Computed values

When Sr3Ga2O6 in I4/mmm is calculated with r²SCAN+rVV10, the enthalpy of formation is -2.72 eV/atom.
We ran r²SCANh on rhombohedral CrRhO3 in R-3 and found that its computed VBM–CBM gap is 2.95 eV.
When Y2CoOs3Si4 in P42/nnm is calculated with r2SCAN, the bulk modulus K is 169 GPa.
We ran r2SCAN on monoclinic Sm2Ru2Sn in C2/c (remark: 4f levels left out) and found that its computed VBM–CBM gap is 0.00 eV.
When K2GeP2 in Ibam is calculated with r²SCAN+rVV10, the bulk modulus K is 28 GPa.
We ran RPBE on the (116) surface of SmNi3Ge3 in I4/mmm and found that its RPBE E_ads(CO2, molecular) is -0.49 eV.
We ran PBEsol on the (211) cubic ordered Ti3In0.5Ga0.5 surface in Pm-3 and found that its γ_surf is 2.00 J/m^2.
We ran r2SCAN on trigonal MnSiTe3 in P-31c and found that its bulk modulus K is 39 GPa.
We ran r2SCAN on the (012) orthorhombic CdCoO3 surface in Pnma and found that its γ_surf is 0.91 J/m^2.
When tetragonal magnesium indium telluride (MgIn2Te4) in P-42m is calculated with PBEsol, the bulk modulus K is 27 GPa.
When the (001) monoclinic Ba5SrMg2Si4O16 surface in P2 is calculated with r2SCAN, the E_vac − E_VBM is 5.30 eV.
We ran RPBE on tetragonal Cu3Ga4Se8 in P-4 (remark: relaxed again to a volume 10% larger than its try's) and found that its ΔE_H (RPBE) is -0.53 eV, its E_ads of OH (RPBE) is 0.51 eV and its RPBE adsorption energy difference ΔE_H − ΔE_OH is -1.04 eV.
When trigonal Sc2Ta3Hg2C4 in P-3m1 is calculated with r2SCAN, the net spin moment is 0.00 μB per atom.
We ran r2SCAN on hexagonal BaNb16V9Cr12Si8 in P-6m2 and found that its mass density is 6.87 g cm⁻³, its ΔE vs. competing phases is 121 meV per atom, its cohesive energy of the solid is 5.17 eV/atom and its electronic DOS g(E_F) is 0.55 per eV per atom.
We ran r2SCAN on MgScAlSe4 in Imma and found that its shear modulus is 33 GPa and its E is 86 GPa.
When tetragonal W4ReB2P in I4/mcm is calculated with r2SCAN, the average volume per atom is 12.3 A^3/atom.
We ran r2SCAN on spinel Li2NiMn3O8 and found that its net spin moment is 0.50 μB per atom. In experiments on it, the saturation moment per atom is 0.4571 μB (cation-ordered cubic spinel, powder, 2 K, VSM magnetization isotherm).
When Hf5As4 in I4/m is calculated with r2SCAN (remark: the magnetic order is undecided), the maximum magnetic moment on an individual atom is 0.16 μB, the saturation magnetization is 0.04 T and the absolute DOS spin polarization at E_F is 9 %.
When the (0001) surface of Ni10Pt6SiTe31 in P3m1 is calculated with the study of adsorption in HSE06+D4 (starting from r²SCAN's structures), the E_ads(H) from HSE06+D4 is -0.66 eV, the E_ads(S) from HSE06+D4 is -0.71 eV and the hydrogen adsorption energy minus sulfur adsorption energy using HSE06 with the D4 dispersion correction is 0.05 eV.
When Li2TeS3 in P21/c is calculated with r2SCAN, the net spin moment is 0.00 μB per atom.
We ran r2SCAN on trigonal Ga2Ti5O3 in P3m1 and found that its enthalpy of formation is -1.65 eV/atom.
When orthorhombic LaTi3NbN5 in Pmmn is calculated with PBEsol, the bulk modulus K is 245 GPa.
When rhombohedral Hf5As2N4 in R-3m is calculated with r2SCAN, the mass density is 11.07 g cm⁻³, the ΔE vs. competing phases is 166 meV per atom, the cohesive energy of the solid is 6.61 eV/atom and the electronic DOS g(E_F) is 0.23 per eV per atom.
We ran r2SCAN on monoclinic Y3AlO6 in P21/c and found that its bulk modulus K is 177 GPa.
We ran r2SCAN on orthorhombic YScZr4V6N6 in Pmm2 and found that its computed VBM–CBM gap is 0.00 eV.
When Ge4TeSe3 in R-3m is calculated with r²SCAN+rVV10, the net spin moment is 0.00 μB per atom.
When CoPt2 in C2/m is calculated with r2SCAN, the average volume per atom is 14.1 A^3/atom.
When the (11-20) surface of Ba3HfSnSe4S3 in P63 is calculated with r²SCAN+rVV10, the γ_surf is 0.53 J/m^2.
When Ca2Sm3Pt3 in P63/mcm is calculated with r2SCAN, the enthalpy of formation is -0.96 eV/atom.
We ran r2SCAN on orthorhombic germanium tetrafluoride (GeF4) in Cmce and found that its average volume per atom is 12.2 A^3/atom. In experiments on GeF4 (I-43m), the volume is 16.50 Å³/atom (diffraction).
We ran r2SCAN on the (10-10) hexagonal YZr3N4 surface in P63/mmc and found that its E_vac − E_F is 2.55 eV.
We ran r²SCAN+rVV10 on orthorhombic tetraarsenic hexoxide (As4O6) in Cmcm and found that its shear modulus is 5 GPa and its E is 11 GPa. Experimentally, As4O6 (amorphous) has a shear modulus of 4.5 GPa and a Young's modulus of 11.9 GPa.